Computed values

crystal, symmetry, system, functional, remark, result, measured
TiSi2TaC4, P3m1, -, PET-OMAD-S (machine-learned potential), -, shear modulus (Hill average) 82.08 GPa; Young's modulus (Hill average) 215.2 GPa; elastic constant C11 333.5 GPa; elastic constant C12 111.9 GPa; elastic constant C13 114.4 GPa; elastic constant C33 359.6 GPa, -
δ-NbN, -, -, optB88-vdW, -, bulk modulus 306 GPa, bulk modulus = 319 GPa (on a polycrystal)
HfSn3O8, P2, -, DFT (PBEsol), -, density 7.644 g/cm³; mean distance to the nearest neighbour 2.037 Å; lattice constant a 4.808 Å; lattice constant b 5.728 Å; lattice constant c 5.227 Å; β of the conventional cell 90.76 °, -
Al3PAsSb, P3m1, in the Ga3PAsSb lattice, AM05, -, calculated smallest direct gap 0.743 eV, -
In3AlAs4, Cm, uniaxial strain ε = +2% along [100], DFT (PBE), -, "energy relative to the unstrained cell 2.801 meV/atom; uniaxial stress, positive in tension 1.730 GPa", -
phenacite-type Ge3N4, -, +1.2% isotropic strain within the (0001) plane, DFT (PBEsol), doubtful, energy relative to the unstrained cell 4.082 meV/atom, -
Cs3CoBr5, I4/mcm, -, PBE+U, -, largest spin moment on one atom 2.636 μB, -
CdTe, P63/mmc, -, PET-OMAD-S (machine-learned potential), -, volume 27.4 Å³/atom, CdTe (F-43m): volume = 34.01 Å³/atom (diffraction)
LiNiGa, P-62m, -, PET-OMat-S (machine-learned potential), -, lowest optical phonon at the zone centre (negative if imaginary) -29.75 cm⁻¹, -
Ba2HfZrO6, P4/mmm, -1.5% uniaxial strain along [110], DFT (PBEsol), -, calculated smallest direct gap 3.379 eV, -
V2TaNbO8, C2/m, +3% uniaxial strain along [100], MACE-MPA-0 (machine-learned potential), -, volume 11.7 Å³/atom, -
3R-MoS2, R3m, "(0001) plane strained biaxially by +2.25%, remaining dimensions unchanged", PBE+D3(BJ), -, "energy relative to the unstrained cell 14.45 meV/atom; mean in-plane stress, positive in tension 5.996 GPa", -
K2TiF6, P-3m1, +4.5% shear strain between [11-20] and [1-100], DFT (r2SCAN), without LO-TO splitting, highest zone-center phonon frequency 606 cm-1, "unstrained K2TiF6 (trigonal, P-3m1): highest zone-centre phonon = 614 cm⁻¹ (powder, Raman and INS)"
BaPb7Zn4S12, Pm, -, DFT (PBE), -, calculated smallest direct gap 1.608 eV, -
Ga5Al3N8, Cm, uniaxial strain ε = -1.5% along [001], DFT (PBEsol), -, longest distance from N to its first shell of neighbours 1.956 Å; mean transverse strain 0.376 %, -
AgIn, P4mm, initial symmetry P4mm, DFT (PBE), -, lattice constant a 3.137 Å; lattice constant c 13.21 Å; density 8.533 g/cm³; mean distance to the nearest neighbour 3.032 Å; shortest distance from Ag to another atom 2.928 Å, -